Simulation summary

Compound	Symmetry	Case	Theory	Remark	Result	observed
YScCS	P6_3mc	silicon-on-carbon substitution (Si_C), 1 of 8 replaced	r2SCAN+D3(BJ)-ATM	-	substitution energy 1.54 eV	-
MnFeNiGa	F-43m	-	PBEsol+SOC	-	density of states within about 0.2 eV of the Fermi level 0.615 states/eV per atom; largest spin moment on one atom 2.733 μB; largest orbital moment on one atom, in size 0.021 μB	-
ZrAg2In	Fm-3m	(110) surface, 4.7 Å film	PET-OMAD-S (machine-learned potential)	-	surface energy 1.10 J/m2	-
CsBrF6	R-3	-	LDA	-	volume 14.9 Å³/atom	volume = 17.48 Å³/atom (diffraction)
Hf2NiZnN	P4/nmm	(100)-oriented surface, 11.9 Å thin film	PBEsol	-	density of states within about 0.2 eV of the Fermi level 0.500 states/eV per atom	-
AgCd2InS4	I-42m	Ti substituting for In, 1 in 5	r2SCAN+rVV10	-	substitution energy -1.21 eV	-
HfMoN	P4/nmm	(101)-oriented surface, 8.8 Å thin film	MACE-MPA-0 (machine-learned potential)	-	surface energy 2.61 J/m2	-
Nb2MoSe6	P-1	neutral interstitial niobium (Nb_i), 36-atom supercell, elemental reference states	HSE06+D3(BJ)	doubtful: it includes the strain energy of another functional's geometry	formation energy -0.48 eV	-